Calculated properties

orthorhombic CaPb2Zr3O9 [Amm2, orthorhombic], ε_[010] = +1%, uniaxial
functional: GGA-PBEsol
cell parameter a: 12.27 angstrom
b lattice parameter: 5.876 angstrom
unit cell dimension c: 5.973 angstrom
D_calc: 6.725 g cm⁻³
⟨dNN⟩: 2.083 angstrom
shortest Pb nearest-neighbour distance: 2.330 angstrom

hexagonal Zr2Mo3Co [P63/mmc, hexagonal]
functional: GGA-PBE
cell parameter a: 5.210 angstrom
unit cell dimension c: 8.784 angstrom

orthorhombic ordered GaP0.5As0.5 [Cmm2, orthorhombic], ε_[100] = -2%, uniaxial
functional: GGA-PBEsol
cell parameter a: 7.688 angstrom
b lattice parameter: 15.69 angstrom
unit cell dimension c: 5.592 angstrom
D_calc: 4.831 g cm⁻³
⟨dNN⟩: 2.373 angstrom
shortest As nearest-neighbour distance: 2.411 angstrom

Mn3PtCu2Al6 [P2/m], at 4.5 GPa
functional: GGA-PBE
cell parameter a: 7.309 angstrom
b lattice parameter: 2.786 angstrom
unit cell dimension c: 8.327 angstrom
D_calc: 6.870 g cm⁻³
⟨dNN⟩: 2.563 angstrom
Pt-site bond length averaged over the 12 nearest neighbours: 2.691 angstrom

Ti2WGe6 [C222], +3% biaxial strain in the (001) plane
functional: r²SCAN
cell parameter a: 5.038 angstrom
b lattice parameter: 8.733 angstrom
unit cell dimension c: 6.634 angstrom
D_calc: 8.141 g cm⁻³
⟨dNN⟩: 2.634 angstrom
shortest W nearest-neighbour distance: 2.652 angstrom

NiAs-type AuSn, ε_[1-100] = +2%, uniaxial
functional: GGA-PBE
cell parameter a: 4.463 angstrom
unit cell dimension c: 5.650 angstrom
D_calc: 10.96 g cm⁻³
⟨dNN⟩: 2.871 angstrom
shortest Sn nearest-neighbour distance: 2.917 angstrom
d_max from Sn to its first coordination shell: 2.922 angstrom
expt.: unstrained AuSn (NiAs type, P63/mmc): a = 4.31, c = 5.51 Å; unstrained AuSn (δ, NiAs type, P63/mmc): density 11.74 g/cm³

orthorhombic Ge2BiSb3Te8 [C222, orthorhombic]
functional: GGA-PBE
cell parameter a: 8.684 angstrom
b lattice parameter: 12.22 angstrom
unit cell dimension c: 8.652 angstrom
D_calc: 6.296 g cm⁻³
⟨dNN⟩: 3.020 angstrom

cubic Mg8Ni4C [Fd-3m, cubic]
functional: GGA-PBE
cell parameter a: 11.88 angstrom

rhombohedral RhPt [R-3m, rhombohedral], biaxially strained by -1.5% in the (10-10) plane
functional: GGA-PBEsol
cell parameter a: 2.747 angstrom
unit cell dimension c: 13.11 angstrom
D_calc: 17.60 g cm⁻³
⟨dNN⟩: 2.684 angstrom
shortest Pt nearest-neighbour distance: 2.684 angstrom
d_max from Pt to its first coordination shell: 2.747 angstrom

orthorhombic Rb2Ni3S4 [Fmmm, orthorhombic], ε_[010] = -2.25%, uniaxial
functional: GGA-PBEsol
cell parameter a: 5.861 angstrom
b lattice parameter: 9.637 angstrom
D_calc: 4.087 g cm⁻³
⟨dNN⟩: 2.420 angstrom
shortest S nearest-neighbour distance: 2.171 angstrom
d_max from S to its first coordination shell: 2.187 angstrom
expt.: Rb2Ni3S4 (Fmmm): a = 9.926, b = 13.649, c = 5.875 Å (powder X-ray diffraction, on the paper's own axes)

trigonal CaMg2Sb2 [P-3m1, trigonal]
functional: GGA-PBE
cell parameter a: 4.689 angstrom
unit cell dimension c: 7.582 angstrom
D_calc: 3.821 g cm⁻³
⟨dNN⟩: 2.951 angstrom
expt.: a = 4.649, c = 7.561 Å (polycrystal, powder X-ray diffraction), density 3.95 g/cm³ (Al2CaSi2 type, direct density measurement)

trigonal Mn3Co6Ga2Ge [P-3m1, trigonal], ε_[11-20] = -3%, uniaxial
functional: GGA-PBE
cell parameter a: 4.058 angstrom
unit cell dimension c: 9.958 angstrom
D_calc: 8.743 g cm⁻³
⟨dNN⟩: 2.438 angstrom
shortest Ge nearest-neighbour distance: 2.435 angstrom
d_max from Ge to its first coordination shell: 2.487 angstrom

monoclinic ordered Sn1.5Ge1.5N4 [C2, monoclinic]
functional: r²SCAN
cell parameter a: 10.02 angstrom
b lattice parameter: 7.193 angstrom
unit cell dimension c: 7.014 angstrom
D_calc: 6.239 g cm⁻³
⟨dNN⟩: 1.888 angstrom
β (conventional cell): 133.8 °

monoclinic Mg3Zn2CdO6 [Pm, monoclinic]
functional: r²SCAN
cell parameter a: 5.674 angstrom
b lattice parameter: 3.275 angstrom
unit cell dimension c: 8.089 angstrom
D_calc: 4.552 g cm⁻³
⟨dNN⟩: 1.984 angstrom
β (conventional cell): 90.16 °

orthorhombic ordered MnIrSn0.5Si0.5 [Pmn21, orthorhombic]
functional: GGA-PBE
cell parameter a: 4.064 angstrom
b lattice parameter: 6.157 angstrom
unit cell dimension c: 7.582 angstrom
D_calc: 11.22 g cm⁻³
⟨dNN⟩: 2.520 angstrom
shortest Sn nearest-neighbour distance: 2.588 angstrom

trigonal Nb3ReS4Se4 [P3m1, trigonal], biaxially strained by -1% in the (0001) plane
functional: r2SCAN+D3(BJ)
cell parameter a: 3.340 angstrom
unit cell dimension c: 24.76 angstrom
D_calc: 6.308 g cm⁻³
⟨dNN⟩: 2.481 angstrom
shortest Se nearest-neighbour distance: 2.514 angstrom
d_max from Se to its first coordination shell: 2.590 angstrom

orthorhombic Ge3Si11 [Imm2, orthorhombic]
functional: GGA-PBEsol
cell parameter a: 3.876 angstrom
b lattice parameter: 3.876 angstrom
unit cell dimension c: 38.31 angstrom
D_calc: 3.040 g cm⁻³
⟨dNN⟩: 2.367 angstrom
shortest Si nearest-neighbour distance: 2.358 angstrom

monoclinic SbNbCl8 [C2/m, monoclinic], at 2 GPa
functional: PBE+D3(BJ)
cell parameter a: 10.56 angstrom
b lattice parameter: 5.031 angstrom
unit cell dimension c: 10.32 angstrom
D_calc: 3.420 g cm⁻³
⟨dNN⟩: 2.403 angstrom
shortest Nb nearest-neighbour distance: 2.285 angstrom

rhombohedral GeSi2C2 [R3m, rhombohedral], at 0.5 GPa
functional: rev-vdW-DF2
cell parameter a: 2.891 angstrom
unit cell dimension c: 52.42 angstrom
D_calc: 4.012 g cm⁻³
⟨dNN⟩: 1.958 angstrom
shortest Si nearest-neighbour distance: 1.833 angstrom
d_max from Si to its first coordination shell: 2.891 angstrom

cubic TaV3C4 [Pm-3m, cubic]
functional: GGA-PBEsol
cell parameter a: 4.222 angstrom
D_calc: 8.425 g cm⁻³
⟨dNN⟩: 2.111 angstrom

wurtzite AlSb [P63mc], -1.2% biaxial strain in the (11-20) plane
functional: GGA-PBE
cell parameter a: 4.364 angstrom
unit cell dimension c: 7.146 angstrom
D_calc: 4.151 g cm⁻³
⟨dNN⟩: 2.676 angstrom
shortest Al nearest-neighbour distance: 2.676 angstrom
d_max from Al to its first coordination shell: 2.687 angstrom
expt.: unstrained AlSb (cubic, F-43m): density 4.26 g/cm³ (298 K)

monoclinic Zn2VAsO7 [Cm, monoclinic]
functional: GGA-PBEsol
cell parameter a: 6.462 angstrom
b lattice parameter: 8.536 angstrom
unit cell dimension c: 4.911 angstrom
D_calc: 4.646 g cm⁻³
⟨dNN⟩: 1.766 angstrom

zinc-blende copper(I) chloride [F-43m, cubic]
functional: GGA-PBEsol
cell parameter a: 5.287 angstrom
D_calc: 4.451 g cm⁻³
⟨dNN⟩: 2.289 angstrom
expt.: a = 5.406 Å (γ, cubic, 298 K), density 4.14 g/cm³ (cubic, 298 K)

In2GaAlAs4 [Pmm2], +2.4% biaxial strain in the (010) plane
functional: GGA-PBEsol
cell parameter a: 4.253 angstrom
b lattice parameter: 4.098 angstrom
unit cell dimension c: 12.05 angstrom
D_calc: 4.950 g cm⁻³
⟨dNN⟩: 2.550 angstrom
shortest Ga nearest-neighbour distance: 2.502 angstrom

orthorhombic ordered Zr0.5Hf0.5TaN2 [Cmmm, orthorhombic], at 3 GPa
functional: GGA-PBE
cell parameter a: 6.326 angstrom
b lattice parameter: 8.947 angstrom
unit cell dimension c: 3.164 angstrom
D_calc: 12.75 g cm⁻³
⟨dNN⟩: 2.222 angstrom
Hf-site bond length averaged over the 6 nearest neighbours: 2.208 angstrom

trigonal Al3As2Sb [P3m1, trigonal]
functional: GGA-PBE
cell parameter a: 4.171 angstrom
unit cell dimension c: 10.23 angstrom
D_calc: 3.797 g cm⁻³
⟨dNN⟩: 2.515 angstrom
shortest Al nearest-neighbour distance: 2.483 angstrom
d_max from Al to its first coordination shell: 2.683 angstrom

hexagonal ordered W0.5Mo0.5SSe [P-6m2, hexagonal], at 2 GPa
functional: PBE+D3(BJ)
cell parameter a: 3.195 angstrom
unit cell dimension c: 12.15 angstrom
D_calc: 7.761 g cm⁻³
⟨dNN⟩: 2.462 angstrom
shortest Se nearest-neighbour distance: 2.518 angstrom
d_max from Se to its first coordination shell: 2.518 angstrom

monoclinic PdNi7Si8 [Cm, monoclinic]
functional: GGA-PBEsol
cell parameter a: 10.36 angstrom
b lattice parameter: 6.706 angstrom
unit cell dimension c: 7.630 angstrom
D_calc: 6.321 g cm⁻³
⟨dNN⟩: 2.280 angstrom
β (conventional cell): 132.7 °

rhombohedral CsGa7 [R-3m, rhombohedral]
functional: GGA-PBEsol
cell parameter a: 6.645 angstrom
unit cell dimension c: 28.84 angstrom
D_calc: 5.609 g cm⁻³
⟨dNN⟩: 2.719 angstrom
shortest Ga nearest-neighbour distance: 2.552 angstrom
expt.: a = 6.62, c = 29.045 Å

monoclinic AlB2N2Sb [Cm, monoclinic]
functional: GGA-PBEsol
cell parameter a: 8.621 angstrom
b lattice parameter: 2.619 angstrom
unit cell dimension c: 8.278 angstrom
D_calc: 3.715 g cm⁻³
⟨dNN⟩: 1.677 angstrom
β (conventional cell): 108.4 °

hexagonal Ca3Ag3SbPAs [P-6, hexagonal], biaxially strained by -1% in the (0001) plane
functional: GGA-PBEsol
cell parameter a: 7.086 angstrom
unit cell dimension c: 4.339 angstrom
D_calc: 5.910 g cm⁻³
⟨dNN⟩: 2.770 angstrom
shortest Sb nearest-neighbour distance: 2.795 angstrom
d_max from Sb to its first coordination shell: 3.104 angstrom

rhombohedral SrCo2V2O8 (strontium cobalt vanadate) [R-3, rhombohedral]
functional: PBE+U
cell parameter a: 5.105 angstrom
unit cell dimension c: 21.87 angstrom